Computed values

SiSb (P-6m2), (0001) surface; r2SCAN; surface energy: 0.0 J/m²
Cu1 Dy2 Ge4 O12 (#2); r²SCAN+rVV10; formation energy: -2.3 eV per atom
Al3 Mn1 (#139); r²SCAN+DMFT at 600 K with a fixed double counting; magnetic ions' share of the states at the poorer edge of the gap by DMFT, taken as 0 if there is no gap or a wide band sets it: 0.00 %; mean lasting moment of the Mn atoms by DMFT: 1.57 μB
MgHfF6 (Fm-3m); r2SCAN; volume: 16 Å³ per atom
Ag2 Ca1 Te2 (#164); HSE06; calculated least direct gap: 1.83 eV; calculated band gap with spin-orbit coupling: 1.56 eV
O3 Sr1 Zn2 (#71); r2SCAN; bulk modulus: 134 GPa
Zn2Ge2Sb3P (C2); G0W0 with spin-orbit coupling; calculated band gap: 0.6 eV
Ag1 Ba1 Se3 Y1 (#63); r²SCAN+rVV10; formation energy: -1.8 eV per atom
Fe2 Li1 Na1 O12 Si4 (#5); r²SCAN+U; bulk modulus: 118 GPa
ZnGeO₃ ilmenite; AFQMC on cohesion (against r²SCAN); correction by AFQMC to the cohesive energy: 0.02 eV per atom
Ba2NbO3N (Pnma); r2SCAN; formation energy: -2.6 eV per atom
Ni1 O1 (#225), u: 11.0, double counting: following, bands: r2scan, kelvin: 600; r²SCAN+DMFT at 600 K with U = 11 eV, paramagnetic; paramagnet's gap by DMFT: 5.3 eV; paramagnet's largest lasting local moment along one axis by DMFT: 1.90 μB; largest instantaneous local moment along one axis by DMFT: 1.93 μB; vs experimental value: Ni1 O1 (rock-salt, Fm-3m): band gap = 4.0 eV (approximate, gap for the d states)
Cu3 Ni4 O12 Zr1 (#204), double counting: fixed, bands: r2scan, kelvin: 600; r²SCAN+DMFT at 600 K with a fixed double counting; magnetic ions' share of the states at the poorer edge of the gap by DMFT, taken as 0 if there is no gap or a wide band sets it: 0.00 %
Cu1 O4 Sr2 (#139), double counting: fixed, bands: r2scan, kelvin: 600; r²SCAN+DMFT at 600 K with a fixed double counting, paramagnetic; paramagnet's gap by DMFT: 0.0 eV; mass enhancement by DMFT: 1.09; paramagnet's largest lasting local moment along one axis by DMFT: 0.04 μB; largest instantaneous local moment along one axis by DMFT: 0.958 μB
Cr1 F6 Li2 (#14); r²SCAN+U; volume: 10 Å³ per atom; vs experimental value: volume = 10.38 Å³/atom (diffraction)
Al9 Fe3 Y1 (#12); r²SCAN+DMFT at 600 K with a fixed double counting; magnetic ions' share of the states at the poorer edge of the gap by DMFT, taken as 0 if there is no gap or a wide band sets it: 0.00 %